Calculated properties

tungsten telluride, isolated sheet, both in-plane lattice constants changed by +0.5%
functional: r²SCAN
conduction band minimum below the vacuum level: 3.8 eV

calcium titanium oxide in P4mm, no. 99
functional: CHGNet 0.3.0 (machine-learned potential)
volume: 13 Å3/atom
measured: CaTiO3 (Pnma): volume 11.17 Å³/atom (298 K, diffraction)

CoRu in P4/nmm
functional: PET-OMat-S (machine-learned potential)
volume: 12 Å3/atom

antimony(III) selenide in Pnma, no. 62, uniaxially strained by +0.75% along [010]
functional: HSE06@PBE
calculated minimum direct band gap: 1.231 eV
measured: unstrained Sb2Se3 (orthorhombic, Pnma): smallest direct gap 1.17 eV (298 K)

SbB$_{3}$N$_{4}$ in Pmm2, no. 25
functional: SevenNet-0 (machine-learned potential)
remark: doubtful: it includes the strain energy of another functional's geometry
E$_{f}$: -0.2 eV atom⁻¹

Ga$_{4}$Se$_{3}$S in P3m1, no. 156, biaxial ε$_{∥}$ = -1%, (0001) plane
functional: PBE+D3(BJ)
m$_{e}$*: 0.14 mₑ

In$_{3}$GaTe$_{2}$Se$_{2}$ in P3m1, no. 156, biaxial ε$_{∥}$ = +3%, (0001) plane
functional: B3LYP
remark: doubtful: the step to a band edge, which was taken from another method's bands, may not hold here
calculated band gap: 0.2 eV

C$_{5}$Si in P3m1, no. 156, biaxial ε$_{∥}$ = +1.5%, (0001) plane
functional: PBE0
calculated band gap: 3.2 eV

Sr$_{2}$SnTiO$_{6}$ in Fm$\bar{3}$m, no. 225, uniaxially strained by -1.2% along [110]
functional: PBEsol
energy relative to the unstrained structure: 1.499 meV/atom
axial stress under uniaxial loading (tensile positive): -3.011 GPa

CaF2-type nickel disilicide, uniaxially strained by -1% along [111]
functional: PBE
remark: without LO-TO splitting
ω$_{max}$(Γ): 322 cm-1

Sr2Fe2OS2F2 in I4/mmm, spins alternating (101) planes
functional: PBEsol
magnetic moment: 0.0 μB per atom

gadolinium oxyselenide in P$\bar{3}$m1, no. 164, uniaxially strained by +1.5% along [0001]
functional: PBEsol
remark: without LO-TO splitting
ω$_{max}$(Γ): 422 cm-1

CuAu-I-type PtMn
functional: r²SCAN
calculated band gap: 0.0 eV
measured: band gap 0 eV (metallic, no gap)

PdNiSi in F$\bar{4}$3m, no. 216
functional: PBEsol
theoretical density: 7.569 g/cm^3
mean nearest-neighbour distance: 2.397 Å
a-axis length: 5.535 Å
mean Pd-site bond distance (CN = 4): 2.397 Å

YGaAl$_{4}$N$_{6}$ in Cm, no. 8
functional: PBE
shortest Y nearest-neighbour distance: 2.140 Å
distance from Y to its farthest first-shell neighbor: 2.307 Å

HfGe$_{2}$SiO$_{8}$ in Pmmm, no. 47, uniaxially strained by +1% along [001]
functional: SevenNet-0 (machine-learned potential)
volume: 10 Å3/atom